| crystal | space group | case | lab value | method | remark | result |
|---|---|---|---|---|---|---|
| MgSc2Se2Te2 | C2, no. 5 | - | - | PET-MAD-S 1.6 (machine-learned potential) | - | Voigt–Reuss–Hill shear modulus 9.13 GPa; E_Hill 24.17 GPa; Poisson's ratio from the Hill-averaged bulk and shear moduli 0.324; isotropic aggregate V_P 3.051 km/s; transverse acoustic velocity v_T in polycrystalline form 1.556 km/s; θ_D from elastic constants 161.5 K |
| Cs2NaCrF6 | Fm-3m, no. 225 | - | - | MACE-MPA-0 (machine-learned potential) | - | Voigt–Reuss–Hill shear modulus 18.86 GPa; E_Hill 48.05 GPa; elastic stiffness constant C11 52.88 GPa; elastic stiffness constant C12 26.70 GPa; elastic stiffness constant C44 24.09 GPa; Poisson's ratio from the Hill-averaged bulk and shear moduli 0.274 |
| Mg4Pd3Au | R-3m | - | - | PET-MAD-S 1.6 (machine-learned potential) | - | Voigt–Reuss–Hill shear modulus 25.03 GPa; E_Hill 68.70 GPa; elastic stiffness constant C11 149.4 GPa; elastic stiffness constant C12 68.73 GPa; elastic stiffness constant C13 50.94 GPa; elastic stiffness constant C33 166.3 GPa |
| Ag2HgSnS2Te2 | C2, no. 5 | - | - | PET-MAD-S 1.6 (machine-learned potential) | - | Voigt–Reuss–Hill shear modulus 13.11 GPa; E_Hill 35.68 GPa; Poisson's ratio from the Hill-averaged bulk and shear moduli 0.361; isotropic aggregate V_P 3.124 km/s; transverse acoustic velocity v_T in polycrystalline form 1.459 km/s; θ_D from elastic constants 159.6 K |
| NaHgSe | C2/m | - | - | PBEsol | - | Voigt–Reuss–Hill shear modulus 4.25 GPa; E_Hill 11.58 GPa; Poisson's ratio from the Hill-averaged bulk and shear moduli 0.362; isotropic aggregate V_P 1.795 km/s; transverse acoustic velocity v_T in polycrystalline form 0.835 km/s |
| MgIrRuNiC | Pmmm | - | - | MACE-MPA-0 (machine-learned potential) | - | Voigt–Reuss–Hill shear modulus 84.97 GPa; E_Hill 223.7 GPa; Poisson's ratio from the Hill-averaged bulk and shear moduli 0.316; isotropic aggregate V_P 5.529 km/s; transverse acoustic velocity v_T in polycrystalline form 2.867 km/s; θ_D from elastic constants 411.9 K |
| RbKNaSb | P-3m1, no. 164 | - | - | PET-MAD-S 1.6+D3(BJ) (machine-learned potential) | - | Voigt–Reuss–Hill shear modulus 10.44 GPa; E_Hill 25.13 GPa; elastic stiffness constant C11 30.88 GPa; elastic stiffness constant C12 7.46 GPa; elastic stiffness constant C13 6.13 GPa; elastic stiffness constant C33 26.33 GPa |
| Hf6Si2BC | C2/m, no. 12 | - | - | PET-OMat-S (machine-learned potential) | - | Voigt–Reuss–Hill shear modulus 84.08 GPa; E_Hill 213.5 GPa; Poisson's ratio from the Hill-averaged bulk and shear moduli 0.270; isotropic aggregate V_P 4.854 km/s; transverse acoustic velocity v_T in polycrystalline form 2.726 km/s; θ_D from elastic constants 352.1 K |
| Ba4MnCuSi6 | Fmm2 | - | - | SevenNet-0 (machine-learned potential) | not the ground state | Voigt–Reuss–Hill shear modulus 20.17 GPa; E_Hill 52.66 GPa; Poisson's ratio from the Hill-averaged bulk and shear moduli 0.305; isotropic aggregate V_P 4.008 km/s; transverse acoustic velocity v_T in polycrystalline form 2.122 km/s; θ_D from elastic constants 238.9 K |
| BiSb5Te9 | P3m1, no. 156 | - | - | rVV10 | - | Voigt–Reuss–Hill shear modulus 20.51 GPa; E_Hill 51.48 GPa; elastic stiffness constant C11 70.28 GPa; elastic stiffness constant C12 19.41 GPa; elastic stiffness constant C13 24.50 GPa; elastic stiffness constant C33 43.73 GPa |
| LuIrFeB2 | I-4m2, no. 119 | - | - | MACE-MPA-0 (machine-learned potential) | - | Voigt–Reuss–Hill shear modulus 93.23 GPa; E_Hill 192.5 GPa; elastic stiffness constant C11 184.6 GPa; elastic stiffness constant C12 18.51 GPa; elastic stiffness constant C13 18.55 GPa; elastic stiffness constant C33 141.8 GPa |
| Y3Au | Cmcm | - | - | MACE-MPA-0 (machine-learned potential) | - | Voigt–Reuss–Hill shear modulus 16.22 GPa; E_Hill 43.54 GPa; Poisson's ratio from the Hill-averaged bulk and shear moduli 0.342; isotropic aggregate V_P 3.163 km/s; transverse acoustic velocity v_T in polycrystalline form 1.548 km/s; θ_D from elastic constants 169.6 K |
| body-centered tetragonal niobium dioxide | I41/a, no. 88 | - | shear modulus 97.19 GPa (tetragonal, 296 K, Hill average from single-crystal constants, ultrasonic pulse), C11 433 GPa (low-temperature phase (distorted rutile), single crystal, low temperature), C12 93 GPa (low-temperature phase (distorted rutile), at low temperature), C13 171 GPa (single crystal, 293 K), C33 388 GPa (single crystal, 293 K) | SevenNet-l3i5 (machine-learned potential) | - | Voigt–Reuss–Hill shear modulus 64.21 GPa; E_Hill 175.0 GPa; elastic stiffness constant C11 305.3 GPa; elastic stiffness constant C12 137.2 GPa; elastic stiffness constant C13 173.6 GPa; elastic stiffness constant C33 343.3 GPa |
| gamma-PdCl2 | P21/c | - | - | LDA | - | Voigt–Reuss–Hill shear modulus 15.24 GPa; E_Hill 40.14 GPa; Poisson's ratio from the Hill-averaged bulk and shear moduli 0.317 |
| LiCd3Ta2Pd18 | I4mm, no. 107 | - | - | PET-OMAD-S (machine-learned potential) | - | Voigt–Reuss–Hill shear modulus 62.42 GPa; E_Hill 166.8 GPa; elastic stiffness constant C11 282.5 GPa; elastic stiffness constant C12 90.64 GPa; elastic stiffness constant C13 142.7 GPa; elastic stiffness constant C33 209.9 GPa |
| CdAl7 | Fm-3m, no. 225 | - | - | MACE-MPA-0 (machine-learned potential) | - | Voigt–Reuss–Hill shear modulus 23.54 GPa; E_Hill 64.29 GPa; elastic stiffness constant C11 113.5 GPa; elastic stiffness constant C12 62.50 GPa; elastic stiffness constant C44 22.34 GPa; Poisson's ratio from the Hill-averaged bulk and shear moduli 0.365 |
| SrZnS2O8 | P-3 | - | - | MACE-MPA-0 (machine-learned potential) | - | Voigt–Reuss–Hill shear modulus 23.11 GPa; E_Hill 57.16 GPa; elastic stiffness constant C11 69.19 GPa; elastic stiffness constant C12 8.61 GPa; elastic stiffness constant C13 26.20 GPa; elastic stiffness constant C33 68.17 GPa |
| Tl2PdF3Cl | Amm2, no. 38 | - | - | SevenNet-0 (machine-learned potential) | - | Voigt–Reuss–Hill shear modulus 5.15 GPa; E_Hill 13.59 GPa; Poisson's ratio from the Hill-averaged bulk and shear moduli 0.319; isotropic aggregate V_P 1.770 km/s; transverse acoustic velocity v_T in polycrystalline form 0.913 km/s; θ_D from elastic constants 106.5 K |
| LiTlO | Pmmn, no. 59 | - | - | MACE-MPA-0 (machine-learned potential) | doubtful: it relaxed to a cell whose proportions differ from the given one's by over 8% | Voigt–Reuss–Hill shear modulus 13.78 GPa; E_Hill 35.82 GPa; Poisson's ratio from the Hill-averaged bulk and shear moduli 0.300; isotropic aggregate V_P 2.718 km/s; transverse acoustic velocity v_T in polycrystalline form 1.452 km/s; θ_D from elastic constants 180.2 K |
| Na2Nb2Se3O | P3m1, no. 156 | - | - | PBEsol | - | Voigt–Reuss–Hill shear modulus 26.09 GPa; E_Hill 70.52 GPa; elastic stiffness constant C11 173.4 GPa; elastic stiffness constant C12 40.97 GPa; elastic stiffness constant C13 35.59 GPa |
| Zr2ScRh3 | Immm | - | - | PET-OMat-S (machine-learned potential) | - | Voigt–Reuss–Hill shear modulus 48.64 GPa; E_Hill 131.8 GPa; Poisson's ratio from the Hill-averaged bulk and shear moduli 0.355; isotropic aggregate V_P 5.101 km/s; transverse acoustic velocity v_T in polycrystalline form 2.421 km/s; θ_D from elastic constants 310.1 K |
| BaZrO3 | R-3 | - | BaZrO3 (Pm-3m): Young's modulus 243 GPa; BaZrO3 (cubic perovskite, Pm-3m): shear modulus 103 GPa | PBEsol | - | Voigt–Reuss–Hill shear modulus 41.64 GPa; E_Hill 110.5 GPa; elastic stiffness constant C11 202.1 GPa; elastic stiffness constant C12 107.6 GPa; elastic stiffness constant C13 61.11 GPa; elastic stiffness constant C33 132.8 GPa |
| BaPbHgO2Cl2 | Cm, no. 8 | on the lattice of BaPbHgO2Br2 | - | MACE-MPA-0+D3(BJ) (machine-learned potential) | - | Voigt–Reuss–Hill shear modulus 10.45 GPa; E_Hill 27.22 GPa; Poisson's ratio from the Hill-averaged bulk and shear moduli 0.303; isotropic aggregate V_P 2.462 km/s; transverse acoustic velocity v_T in polycrystalline form 1.309 km/s; θ_D from elastic constants 148.5 K |
| Ti7Pb | I4/mmm, no. 139 | - | - | PET-MAD-S 1.6 (machine-learned potential) | - | Voigt–Reuss–Hill shear modulus 32.24 GPa; E_Hill 86.44 GPa; elastic stiffness constant C11 104.3 GPa; elastic stiffness constant C12 85.03 GPa; elastic stiffness constant C13 78.12 GPa; elastic stiffness constant C33 124.2 GPa |